Calculated properties

| Formula | Symmetry | System | Theory | Remark | Result | observed |
|---|---|---|---|---|---|---|
| CaSbO3 | R-3 | +1.5% shear deformation between [11-20] and [0001] | hybrid DFT (HSE06) | doubtful: the result may have an error that comes from the set-up or the analysis | onset energy of strong light absorption (abs. coeff. 10/μm) 3.191 eV | - |
| Mg3Pb3Cu4In4 | Cm | Cm configuration, 38% heteroatomic pairs | DFT-LDA | - | average DOS within approximately ±0.4 eV of the Fermi level 0.347 states/eV per atom | - |
| KHgTlCl6 | P312 | - | PET-OMAD-S (machine-learned potential) | - | lowest zone-center optical phonon frequency (negative if imaginary) 24.71 1/cm | - |
| CrBiO3 | Pm-3m | - | DFT-LDA | - | average DOS within approximately ±0.4 eV of the Fermi level 0.350 states/eV per atom; maximum spin magnetic moment on a single atom 2.436 Bohr magnetons | CrBiO3 (monoclinic distorted perovskite, C2/c): ordered moment 2.55 μB (powder, for Cr, neutron diffraction) |
| Ni2PbGa2 | P63/mmc | - | hybrid DFT (HSE06) | - | bulk modulus K 105 GPa | - |
| CrAu4 | I4/m | spins up-up-down | AM05+SOC | - | calculated band-gap energy 0.00 eV | - |
| Ti3Pt12Cu | P4/mmm | - | DFT (PBEsol) | - | lowest zone-center optical phonon frequency (negative if imaginary) 52.41 1/cm | - |
| Pd3Si4 | C2/m | +3% biaxial (100) strain at constant perpendicular cell length | DFT (r2SCAN) | - | avg. NN distance rNN 2.486 Å; shortest bond length from Pd to its first coordination sphere 2.499 Å; distance from Pd to its farthest first-shell neighbor 2.794 Å | - |
| Cs2FeBrF6 | I4/mmm | - | DFT (PBEsol) | - | maximum spin magnetic moment on a single atom 4.047 Bohr magnetons | - |
| Sc3AuGa3Ge2 | P-62m | - | vdW-DF-cx | - | average DOS within approximately ±0.2 eV of the Fermi level 0.536 states/eV per atom | - |
| ZnIn2SnAs4 | I-42m | - | PET-OMat-S (machine-learned potential) | - | mean atomic volume 28.0 Å^3/atom | - |
| WTi2IrO8 | Cmm2 | - | PET-OMat-S (machine-learned potential) | - | bulk modulus K 222 GPa | - |
| LiCrO2 | C2/m | - | hybrid DFT (HSE06) | - | calculated band-gap energy 4.67 eV | - |
| TiPt2Al | Fm-3m | - | hybrid DFT (HSE06) | - | formation enthalpy -1.08 eV/atom | - |
| bcc vanadium metal | - | (111) biaxial strain, ε = -1% | hybrid DFT (HSE06) | - | average DOS within approximately ±0.2 eV of the Fermi level 1.308 states/eV per atom; average vF 5.215 10⁵ m/s; E_strain -1.341 meV/atom; ⟨σ∥⟩ (tension positive) 0.392 GPa | - |
| LiZr3O6 | Cm | - | DFT (PBEsol) | - | formation enthalpy -3.16 eV/atom | - |
| C2H2N2S2 | Pbca | - | DFT-LDA | - | mean atomic volume 12.8 Å^3/atom | volume 14.53 Å³/atom (296 K, diffraction) |
| Mg2La2Sb2O | I4/mmm | - | DFT (PBEsol) | - | elastic stiffness constant C33 151.3 GPa; elastic stiffness constant C44 31.30 GPa; ν_VRH 0.256; vL (polycrystal) 4.581 km/s; S-wave velocity of the polycrystalline material 2.623 km/s; Debye temperature (elastic) 305.8 K | - |
| MgZn5Se2Te4 | P3m1 | - | AM05 | - | mean atomic volume 27.2 Å^3/atom | - |
| VIrCoNi | Pmmm | - | DFT (r2SCAN) | doubtful | mean atomic volume 12.0 Å^3/atom | - |
| WCu5 | P-62m | using the WNi5 cell parameters | DFT (PBEsol) | - | average DOS within approximately ±0.2 eV of the Fermi level 0.323 states/eV per atom | - |
| SrRuO3 | P63mc | - | WC | - | average DOS within approximately ±0.2 eV of the Fermi level 0.660 states/eV per atom | - |
| MgHg3SeSTe2 | Cm | - | MACE-MPA-0 (machine-learned potential) | - | bulk modulus K 36 GPa | - |
| Sr2Ca2Sb2Se | I4/mmm | - | WC | - | mean atomic volume 33.9 Å^3/atom | - |